DFT results

We ran EAM (force field) on AuFe [R-3m, no. 166] and found that its mean atomic volume is 14.2 Å^3/atom.
We ran PBE+D3 on ordered MgGe0.5Si0.5N2 [P2_1, no. 4] (-0.5% biaxial strain in the (010) plane) and found that its electron effective mass is 0.30 m0.
We ran r²SCAN on ordered InTe0.5Se0.25S0.25 [P3m1, no. 156] (+1.5% biaxial strain in the (0001) plane, other dimensions held) and found that its electron effective mass is 0.09 m0.
When AsF5 [I4/m, no. 87] is calculated with r2SCAN+D4, the calculated lowest direct band-gap energy E_dir is 5.308 eV.
We ran r²SCAN on RuPt [P-6m2, no. 187] (at 4 GPa) and found that its volumetric change is -1.274 %.
When CdZn2Te3 [P3m1] (-2% uniaxial strain along [1-100]) is calculated with HSE06@PBE, the calculated Eg is 1.41 eV.
We ran GGA-PBE on NbCrN2 [P-6m2] (remark: doubtful) and found that its spin polarization P close to the Fermi level is 72.93 %.
When NbWAsP3 [Cm] (+1.2% biaxial strain in the (001) plane) is calculated with PET-OMAD-S (machine-learned potential), the mean atomic volume is 15.8 Å^3/atom.
We ran GGA-PBE on β-cristobalite SiO2 [I-42d, no. 122] (+1% biaxial strain in the (001) plane, other dimensions held) (remark: without LO-TO splitting) and found that its highest-frequency Γ mode without LO–TO splitting is 1109 cm⁻¹. As measured, unstrained SiO2 (rutile (stishovite), P42/mnm) has a highest zone-centre phonon of 967 cm⁻¹ (Raman scattering).
When PbSnSeTe [P4/mmm, no. 123] (+3.6% shear strain between [110] and [001]) is calculated with PET-MAD-S 1.6 (machine-learned potential), the ΔE vs. the undeformed cell is 1.357 meV/atom and the shear component of the stress tensor is 0.403 GPa.
We ran MACE-MPA-0 (machine-learned potential) on LaYSc2O6 [P4/mmm] (remark: without LO-TO splitting) and found that its highest-frequency Γ mode without LO–TO splitting is 796 cm⁻¹.
We ran MACE-MPA-0 (machine-learned potential) on In2FeAlO6 [C2/m, no. 12] and found that its frequency of the lowest Γ-point optical mode (negative values denote imaginary frequencies) is -195.1 cm⁻¹.
We ran GFN1-xTB (tight binding) on TaW2MoS8 [P-6m2] and found that its frequency of the lowest Γ-point optical mode (negative values denote imaginary frequencies) is 12.98 cm⁻¹.
When ZrI4 [P-43m, no. 215] is calculated with LDA (remark: doubtful), the electron effective mass is 1.65 m0.
We ran GGA-PBEsol on CrMnB8 [P2/m] and found that its magnetic moment is 0.05 μ_B/atom.
When skutterudite CoP3 (+0.75% biaxial strain in the (111) plane) is calculated with GGA-PBE, the a is 7.749 Å, the mass per unit volume is 4.336 g/cm3, the mean nearest-neighbour distance is 2.228 Å, the shortest center-to-vertex distance in the Co coordination polyhedron is 2.224 Å, the maximum first-shell bond length around cobalt is 2.235 Å and the εzz (z normal to the (111) plane) is -0.361 %. When unstrained CoP3 (skutterudite, Im-3) is measured, a = 7.707 Å (298 K) and the density is 4.41 g/cm³ (298 K, X-ray density).
When HfTiO4 [Pmn21] (+3.38% shear strain between [001] and [010]) is calculated with GGA-PBE (remark: doubtful), the harmonic mean of the directional hole effective masses is 4.393 m0.
We ran GGA-PBE on ordered Sc0.6In0.4N [I4/mmm, no. 139] (+1.5% biaxial strain in the (001) plane) (remark: without LO-TO splitting) and found that its highest-frequency Γ mode without LO–TO splitting is 621 cm⁻¹.
We ran LDA on MoNi [P4/mmm, no. 123] (+1.6% biaxial strain in the (001) plane) and found that its frequency of the lowest Γ-point optical mode (negative values denote imaginary frequencies) is 181.2 cm⁻¹.
When an isolated sheet of Hg2MoO4 is calculated with HSE06@PBE, the CBM depth below vacuum is 4.14 eV.
We ran r²SCAN on MnNbO3 [R3c] and found that its max. atomic spin moment ms is 4.460 μ_B.
When MgAl2CSi [P3m1, no. 156] (at 3 GPa) is calculated with PET-MAD-S 1.6 (machine-learned potential), the mean atomic volume is 14.7 Å^3/atom.
We ran GGA-PBEsol on SnSb [P6/mmm, no. 191] and found that its frequency of the lowest Γ-point optical mode (negative values denote imaginary frequencies) is 18.03 cm⁻¹.
When ordered In0.5Al0.5Sb [R3m, no. 160] is calculated with GGA-PBEsol, the electron effective mass is 0.03 m0.
We ran PBE+U on Li3Mn5Ag4O12 [C2/m] and found that its E_f is -1.59 eV/atom.
When Ca3Ce3Sn2 [Pmmm, no. 47] is calculated with GGA-PBEsol, the mass per unit volume is 5.790 g/cm3, the mean nearest-neighbour distance is 3.251 Å, the a is 4.603 Å, the b-axis lattice constant is 5.067 Å, the length of lattice vector c is 9.567 Å and the mean bond length between the Ce site and its 12 nearest neighbours is 3.390 Å.
We ran GW (G0W0 from PBE) on h-BN-type MgO and found that its calculated lowest direct band-gap energy E_dir is 5.812 eV. Experiment gives MgO (cubic, Fm-3m) a band gap of 7.5 eV.
We ran r²SCAN on Li2Sr6SbAsO12 [R-3, no. 148] (+1.6% biaxial strain in the (11-20) plane) (remark: doubtful) and found that its harmonic mean of the directional hole effective masses is 2.231 m0.
We ran GGA-PBE on InI [P63/mmc] and found that its energy relative to the Cmcm phase is 47.26 meV/atom.
When hcp Sn [P6_3/mmc, no. 194] is calculated with rev-vdW-DF2 (remark: doubtful), the ⟨vF⟩ is 11.53 10⁵ m/s.
We ran GGA-PBEsol on ScIn2AlO6 [R3, no. 146] and found that its elastic stiffness coefficient c33 is 255.9 GPa, its elastic stiffness coefficient c44 is 75.08 GPa, its Voigt-Reuss-Hill Poisson ratio ν_VRH is 0.310, its isotropic aggregate VP is 7.042 km s⁻¹, its vt (polycrystal) is 3.691 km s⁻¹ and its θD from elastic constants is 548.0 K.
We ran HSE06 on CsRbPb2Br6 [P4/mmm] and found that its calculated Eg is 2.44 eV.